{"formula": "SnHf2SSe5", "sg": "#156", "case": "-2% (0001) biaxial strain", "xc": "LDA", "remark": "doubtful: the gap is so narrow that the bands may be crossed or inverted", "calculated electronic band gap [eV]": 0.07}
{"formula": "Al3Se2S", "sg": "#156", "case": "at a pressure of 3 GPa", "xc": "rev-vdW-DF2", "B0 [GPa]": 53}
{"formula": "SbGaO3", "sg": "Pm-3m", "xc": "r2SCAN", "CBM effective mass [m_0]": 0.18}
{"formula": "Ni2IrPdGe2", "sg": "#187", "xc": "r2SCAN", "cell volume per atom [Å³ per atom]": 13.3}
{"formula": "Cd5MnZrHf5", "sg": "#44", "xc": "r2SCAN", "N(E) within ~0.4 eV of EF [states/eV per atom]": 0.547}
{"formula": "SrEu4Mg", "sg": "P4/mmm", "xc": "HSE06", "calculated electronic band gap [eV]": 0.00}
{"formula": "Ni3CoGeSi3", "sg": "#146", "case": "-1.5% (0001) biaxial strain", "xc": "LDA", "N(E) within ~0.2 eV of EF [states/eV per atom]": 0.378}
{"formula": "Bi2AlGa", "sg": "#25", "case": "+3% (001) biaxial strain", "xc": "r2SCAN", "⟨σ∥⟩ (tension positive) [GPa]": 1.843}
{"formula": "Ga3FeSc3Ge2", "sg": "#189", "case": "+1% (10-10) biaxial strain", "xc": "SevenNet-l3i5 (machine-learned potential)", "cell volume per atom [Å³ per atom]": 17.3}
{"formula": "Cu6Ni5Mn", "sg": "#71", "xc": "PBEsol", "net magnetization [Bohr magnetons per atom]": 0.40}
{"formula": "Zn3MgSe2Te2", "sg": "#35", "xc": "r2SCAN0", "calculated lowest direct band-gap energy E_dir [eV]": 2.992, "median optical transition energy [eV]": 6.905}
{"formula": "Mg4LaIn3", "sg": "P4/mmm", "xc": "vdW-DF-C09", "formation energy from the elements [eV atom⁻¹]": -0.21}
{"formula": "Cs3NaTe4", "sg": "Immm", "xc": "PBEsol", "remark": "doubtful: the gap is so narrow that the bands may be crossed or inverted", "calculated electronic band gap [eV]": 0.10}
{"formula": "GaNiHf", "sg": "#189", "case": "-1.5% (0001) biaxial strain", "xc": "r2SCAN", "strain perpendicular to the (0001) plane [%]": 2.199}
{"formula": "GdCaPTe", "sg": "#160", "xc": "PBEsol", "lowest optical-branch frequency at the BZ center (negative for an imaginary mode) [cm^-1]": 98.17}
{"formula": "Hf2LaMg3", "sg": "#123", "xc": "r2SCAN", "theoretical density [g/cm³]": 6.569, "⟨dNN⟩ [Å]": 3.136, "length of lattice vector a [Å]": 3.199, "cell parameter along the c axis [Å]": 14.05, "average of the 13 shortest interatomic distances from the Hf site [Å]": 3.237}
{"formula": "CuAu-ordered Ga2PAs", "case": "-1% (001) biaxial strain", "xc": "GW (G0W0@PBE)", "calculated electronic band gap [eV]": 1.62, "experimental value": "unstrained Ga2PAs (alloy, F-43m): band gap = 2.0 eV (300 K)"}
{"formula": "YLa5As6", "sg": "#12", "xc": "SevenNet-0 (machine-learned potential)", "formation energy from the elements [eV atom⁻¹]": -1.56}
{"formula": "beta-indium(II) selenide", "case": "-1% (0001) biaxial strain", "xc": "r2SCAN+D4", "cell volume per atom [Å³ per atom]": 29.6}
{"formula": "Cs5AgAs2", "sg": "R-3m", "xc": "r2SCAN", "cell volume per atom [Å³ per atom]": 40.8}
{"formula": "Ir3MoNb4", "sg": "#139", "xc": "r2SCAN+SOC", "remark": "doubtful: it includes the strain energy of another functional's geometry", "formation energy from the elements [eV atom⁻¹]": -0.33}
{"formula": "CaGa4O7", "sg": "C2/c", "case": "+2.4% uniaxial strain along [100], other dimensions held", "xc": "r2SCAN", "CBM effective mass [m_0]": 0.36}
{"formula": "Ge5SSe3Te", "sg": "#160", "case": "ordered, space group R3m, 29% unlike pairs", "xc": "r2SCAN", "length of lattice vector a [Å]": 3.948, "cell parameter along the c axis [Å]": 53.12, "theoretical density [g/cm³]": 5.279, "⟨dNN⟩ [Å]": 2.642}
{"formula": "FePd2PtNi4", "sg": "Pmmm", "case": "on the lattice of FeCo2PtNi4", "xc": "r2SCAN", "N(E) within ~0.2 eV of EF [states/eV per atom]": 0.876, "spin polarisation near the Fermi level [%]": -63.52, "GH [GPa]": 114.8, "Young's modulus (Voigt–Reuss–Hill average) [GPa]": 307.4, "largest local magnetic moment (spin contribution) [μB]": 3.185, "Poisson's ratio from the Hill-averaged bulk and shear moduli": 0.338}